DFT results

Compound & Symmetry & Case & Method & Remark & Result & measured \\
\hline
LiSb3O4Br2 & Amm2 & - & DFT-PBEsol & - & computed energy gap 1.60 eV & - \\
trirutile ZnTa$_2$O$_6$ & - & biaxially strained by +1% in the (100) plane & MACE-MPA-0 (machine-learned potential) & - & E$_{strain}$ 2.049 meV atom⁻¹; mean biaxial stress (tension positive) 2.761 GPa & - \\
NaSrRhF6 & P312 & - & DFT-PBEsol & doubtful & average electron effective mass 4.38 m₀ & - \\
RaSrCaFeSe$_6$ & #216 & - & DFT-PBEsol & - & mean density of states in a window of roughly ±0.2 eV centred on E$_F$ 0.801 states/eV per atom; spin polarization near the Fermi level -40.41 %; largest single-site spin moment (m$_{max}$) 1.897 μB & - \\
spinel CdAl2O4 & Fd-3m & at 4 GPa & DFT-PBEsol & doubtful & directionally averaged hole effective mass (harmonic mean) 0.721 m₀ & - \\
Mg$_4$Sn$_2$STe$_5$ & #156 & - & DFT-r2SCAN & - & lattice parameter a 4.238 Å; cell length c 20.88 Å; calculated density 5.139 g/cm³; mean nearest-neighbour distance 2.946 Å & - \\
ZrGe & #194 & relaxed from the NiAs structure type & PET-OMAD-S (machine-learned potential) & - & total energy with respect to the Pnma structure 279.1 meV atom⁻¹ & - \\
Nb5MoRu4 & P4/mmm & - & WC & - & mean density of states in a window of roughly ±0.2 eV centred on E$_F$ 1.126 states/eV per atom & - \\
RbGaHf2O6 & P4/mmm & +3% biaxial strain in the (110) plane & MACE-MPA-0+D3(BJ) (machine-learned potential) & - & E$_{strain}$ 22.25 meV atom⁻¹; mean biaxial stress (tension positive) 7.646 GPa & - \\
NS3F & Pc & - & r²SCAN+D3(BJ) & - & formation energy -0.20 eV atom⁻¹ & - \\
KNiCl$_3$ & #221 & - & DFT (LDA) & not the ground state; doubtful & mean density of states in a window of roughly ±0.2 eV centred on E$_F$ 0.317 states/eV per atom & - \\
Ba$_2$AgAu$_4$Sb$_3$ & #115 & +0.75% axial strain in the [110] direction & DFT-r2SCAN & - & atomic volume 26.0 Å³ per atom & - \\
SiO2 & P6222 & - & rSCAN & - & computed E$_g$ (direct) 6.385 eV & SiO2 (P42/mnm): optical gap 8.75 eV (single crystal, 290 K, optical absorption threshold) \\
SrCaPt2O6 & C2/m & - & DFT-PBEsol & - & transverse acoustic velocity v$_T$ in polycrystalline form 2.896 km s⁻¹; Debye characteristic temperature from elastic data 423.4 K & - \\
Li2TeF6 & P312 & - & SevenNet-0 (machine-learned potential) & - & atomic volume 12.7 Å³ per atom & - \\
Ta$_4$InGa & #12 & - & DFT-r2SCAN & doubtful: the average over energy may be far from the value at the Fermi level itself, and can even change the other way & mean density of states in a window of roughly ±0.2 eV centred on E$_F$ 0.780 states/eV per atom & - \\